First-principles data

Within RPBE, Ru(0001) single-crystal surface is found to have a work function of 4.84 eV.
Within r2SCAN+rVV10//rev-vdW-DF2, a (021)-oriented surface of zirconium disilicide in Cmcm (outer planes as cut: Si/Si/Si/Si at depths of 0.0/0.4/1.3/1.6 Å, axes: 3.7 × 14.8 × 3.7 Å) (remark: not checked against measurements; the surface reconstructs far from this termination) is found to have a work function of 4.90 eV. Experiment gives ZrSi2 (Cmcm) a work function of 3.8 eV (298 K).
Within optB88-vdW//rev-vdW-DF2, the (100) surface of PdAl in P213 (outer planes as cut: AlPd/AlPd/Al/Pd at depths of 0.0/1.5/2.4/2.5 Å) (remark: not checked against measurements) is found to have a work function of 4.71 eV.
Cu(100) single-crystal surface was studied in DFT-PBEsol, where its work function equals 4.63 eV.
A (211)-oriented surface of niobium trialuminide in I4/mmm (outer planes as cut: Al/Nb/Al/Al at depths of 0.0/0.4/0.8/1.3 Å, axes: 3.8 × 3.8 × 8.6 Å) was studied in optB88-vdW//rev-vdW-DF2 (remark: not checked against measurements), where its work function equals 4.12 eV.
Rh(111) with Zr in a quarter of its top layer was studied in RPBE (remark: the added element's arrangement is assumed), where its work function equals 4.43 eV.
Within r2SCAN+rVV10 on rescaled PBEsol geometries, the (5 1̄ 1) free surface of nickel monoaluminide in Pm3̄m (unreconstructed, vicinal to Al-ended (100), lowest-energy edge termination in PBEsol at midway chemical potentials, whose least coordinated atom is Al with 7 neighbours, with 1 fewer Al atom per period than the crystal and its terraces would have) (remark: not checked against measurements) is found to have a work function of 4.22 eV.
Within RPBE//rev-vdW-DF2, a (111)-oriented surface of scandium trialuminide in Pm3̄m (remark: not checked against measurements) is found to have a work function of 4.21 eV.
Within DFT-PBEsol, a (430)-oriented surface of ruthenium aluminide in Pm3̄m (unreconstructed, vicinal to (110), second lowest-energy edge termination in PBEsol at midway chemical potentials, whose least coordinated atom is Ru with 8 neighbours, with 0.5 fewer Al atoms per period than the crystal and its terraces would have) (remark: not checked against measurements) is found to have a work function of 4.68 eV.
A (101̄3)-oriented surface of vanadium disilicide in P6₂22 (outer planes as cut: Si/Si2/V/Si2 at depths of 0.0/0.3/0.6/0.9 Å) was studied in RPBE//rev-vdW-DF2 (remark: not checked against measurements), where its work function equals 4.61 eV. In the lab, VSi2 (P6222) shows a work function of 3.2 eV (298 K).
A (101)-oriented surface of vanadium trialuminide in I4/mmm (outer planes as cut: V/Al/Al/Al at depths of 0.0/0.9/1.7/2.6 Å, axes: 3.8 × 3.8 × 8.3 Å) was studied in rev-vdW-DF2 (remark: not checked against measurements), where its work function equals 3.88 eV.
Within LDA on rescaled PBEsol geometries, the (331) surface of CoSi2 (fluorite structure, unreconstructed, terrace ending in a whole Si-Co-Si layer, vicinal to (111), lowest-energy edge termination in PBEsol at midway chemical potentials, whose least coordinated atom is Co with 6 neighbours, stoichiometric) (remark: not checked against measurements) is found to have a work function of 5.12 eV.
The (110) surface of Ni2Si in Pnma (outer planes as cut: Ni/Ni/Ni/Si at depths of 0.0/0.2/0.6/0.8 Å, axes: 5.0 × 3.7 × 7.0 Å) was studied in optB88-vdW//rev-vdW-DF2 (remark: not checked against measurements), where its work function equals 4.86 eV. Measurements on Ni2Si (Pnma) find a work function of 4.79 eV (polycrystal).
a single pseudomorphic atomic layer of Rh on Ir(111) was studied in RPBE (remark: the added element's arrangement is assumed), where its work function equals 4.94 eV.
The (001) surface of Rh2Si in Pnma (outer planes as cut: Rh/Rh/Si/Rh at depths of 0.0/0.8/1.5/1.7 Å, axes: 5.5 × 3.9 × 7.4 Å) was studied in r2SCAN+rVV10//rev-vdW-DF2 (remark: not checked against measurements), where its work function equals 4.71 eV.
Within optB88-vdW//rev-vdW-DF2, the (111) surface of TiSi2 in Fddd (outer planes as cut: Ti/Ti/Si/Si at depths of 0.0/0.9/1.3/2.2 Å, axes: 4.8 × 8.3 × 8.5 Å) (remark: not checked against measurements) is found to have a work function of 3.44 eV. Experimentally, TiSi2 (Fddd) has a work function of 3.95 eV.
A (211)-oriented surface of tantalum trialuminide in I4/mmm (outer planes as cut: Al/Al/Al/Ta at depths of 0.0/0.4/0.8/1.3 Å, axes: 3.8 × 3.8 × 8.6 Å) was studied in rev-vdW-DF2 (remark: not checked against measurements), where its work function equals 4.34 eV. When Al3Ta (phase not stated) is measured, the work function is 3 eV (1500 K, approximate).
Within r2SCAN+rVV10//rev-vdW-DF2, a (210)-oriented surface of IrAl in Pm3̄m (outer planes as cut: Ir/Al/Ir/Al at depths of 0.0/0.7/1.3/2.0 Å) (remark: not checked against measurements) is found to have a work function of 4.66 eV.
Within RPBE//rev-vdW-DF2, a (110)-oriented surface of titanium monosilicide in Pnma (outer planes as cut: Ti/Ti/Si/Si at depths of 0.0/0.5/0.9/1.2 Å, axes: 6.5 × 3.6 × 5.0 Å) (remark: not checked against measurements) is found to have a work function of 3.30 eV.
A (101̄0)-oriented surface of pentatitanium trisilicide in P6₃/mcm (outer planes as cut: Ti2Si2/Ti2/Ti2/Si2 at depths of 0.0/1.6/2.2/2.5 Å) was studied in r2SCAN+rVV10//rev-vdW-DF2 (remark: not checked against measurements), where its work function equals 3.98 eV. In the lab, Ti5Si3 (P63/mcm) shows a work function of 3.71 eV.
A (102)-oriented surface of iridium monosilicide in Pnma (outer planes as cut: Ir/Ir/Si/Ir at depths of 0.0/0.5/1.1/1.4 Å, axes: 5.6 × 3.3 × 6.3 Å) was studied in optB88-vdW//rev-vdW-DF2 (remark: not checked against measurements), where its work function equals 4.95 eV. In the lab, IrSi (Pnma) shows a work function of 5.08 eV (photoemission in UHV).
Within r2SCAN+rVV10//rev-vdW-DF2, a (211)-oriented surface of rhodium aluminide in Pm3̄m (remark: not checked against measurements) is found to have a work function of 4.52 eV.
A (022̄1)-oriented surface of Ni₂Al₃ in P3̄m1 (outer planes as cut: Ni/Ni/Al/Al2 at depths of 0.0/0.1/0.8/0.9 Å, axes: 4.0 × 4.0 × 4.9 Å) was studied in optB88-vdW//rev-vdW-DF2 (remark: not checked against measurements), where its work function equals 4.58 eV.
Within rev-vdW-DF2, a (001)-oriented surface of CuAl in C2/m (outer planes as cut: AlCu/Al/Cu/Cu at depths of 0.0/0.1/1.3/1.4 Å, axes: 12.1 × 4.1 × 6.9 Å) (remark: not checked against measurements) is found to have a work function of 4.09 eV.
A (211)-oriented surface of molybdenum in Im3̄m (unreconstructed) was studied in r2SCAN+rVV10 on rescaled PBEsol geometries (remark: not checked against measurements), where its work function equals 4.19 eV. When it is measured, the work function is 4.6 eV (bcc, single crystal, (211) face, clean surface, relative to the tip's average work function, probe-hole field emission microscopy).
Within r2SCAN+rVV10//rev-vdW-DF2, the (101) surface of HfSi in Pnma (outer planes as cut: Hf/HfSi/Si/Si at depths of 0.0/1.1/1.5/2.3 Å, axes: 6.9 × 3.8 × 5.2 Å) (remark: not checked against measurements) is found to have a work function of 3.38 eV.
Within RPBE//rev-vdW-DF2, a (101̄2)-oriented surface of niobium disilicide in P6₄22 (outer planes as cut: Si/NbSi/Nb/NbSi at depths of 0.0/0.4/0.8/1.3 Å) (remark: not checked against measurements) is found to have a work function of 4.04 eV. As measured, NbSi2 (P6222) has a work function of 4.19 eV (298 K).
A (223)-oriented surface of nickel disilicide (fluorite structure, unreconstructed, terrace ending in a whole Si-Ni-Si layer, vicinal to (111), lowest-energy edge termination in PBEsol at midway chemical potentials, whose least coordinated atom is Si with 5 neighbours, stoichiometric) was studied in LDA on rescaled PBEsol geometries (remark: not checked against measurements), where its work function equals 4.92 eV.
Within optB88-vdW//rev-vdW-DF2, a (301)-oriented surface of cobalt monosilicide in P2₁3 (outer planes as cut: Co/Co/Co/Si at depths of 0.0/0.1/0.3/0.6 Å) (remark: not checked against measurements) is found to have a work function of 4.64 eV. When CoSi (P213) is measured, the work function is 4.87 eV (polycrystal).
Within r2SCAN+rVV10//rev-vdW-DF2, a (010)-oriented surface of scandium monosilicide in Cmcm (outer planes as cut: Si/Sc/Sc/Si at depths of 0.0/0.6/2.8/3.3 Å, axes: 4.0 × 9.9 × 3.7 Å) (remark: not checked against measurements) is found to have a work function of 4.92 eV.
Within RPBE//rev-vdW-DF2, the (10-10) surface of TaSi2 in P6422 (outer planes as cut: Si/Ta2/Si/Si2 at depths of 0.0/0.8/1.5/2.2 Å) (remark: not checked against measurements) is found to have a work function of 4.26 eV. Measurements on TaSi2 (P6222) find a work function of 4.71 eV (298 K).
Within rev-vdW-DF2, a (211)-oriented surface of diplatinum silicide in I4/mmm (outer planes as cut: Pt/Pt/Si/Pt at depths of 0.0/0.8/1.3/1.7 Å, axes: 4.0 × 4.0 × 6.0 Å) (remark: not checked against measurements) is found to have a work function of 5.51 eV. In the lab, Pt2Si (I4/mmm) shows a work function of 5.6 eV (approximate mid-value of reported values).